DFT results

## GaAl2Sb2As (Imm2), +1.5% biaxial strain in the (001) plane
DFT-PBE results
volume: 28 Å³/atom

## Ni₃CoHf₂Si₄ (C222), -1.5% biaxial strain in the (100) plane
SevenNet-l3i5 (machine-learned potential) results
volume: 13 Å³/atom

## GaCuAgPt (Pmmm)
SevenNet-l3i5 (machine-learned potential) results
volume: 15 Å³/atom

## cubic RuSrO₃ (Pm3̄m)
DFT-PBE results
volume: 12 Å³/atom
experiment: RuSrO3 (Pnma): volume 12.08 Å³/atom (diffraction)

## Ti2SiGe3 (C2)
DFT (r2SCAN) results
volume: 15 Å³/atom

## Co₆MoTi (P6̄m2)
DFT (r2SCAN) results
volume: 11 Å³/atom

## AlB₃N₄ (Pmm2), at 1.5 GPa
MACE-MPA-0+D3(BJ) (machine-learned potential) results
volume: 10 Å³/atom

## VBiTe₄ (P2/m)
PBE+D3(BJ) results
volume: 28 Å³/atom

## WMoSi2C4 (P3m1), P3m1 order with 30% unlike pairs
SevenNet-l3i5 (machine-learned potential) results
volume: 12 Å³/atom

## CsNaCoO2 (Cccm)
PBE+U results
volume: 17 Å³/atom

## NiAs-type TiS
DFT-PBE results
volume: 15 Å³/atom
experiment: volume 15.18 Å³/atom (diffraction)

## Zn₂BaSi₂ (Imm2)
DFT-PBE results
volume: 21 Å³/atom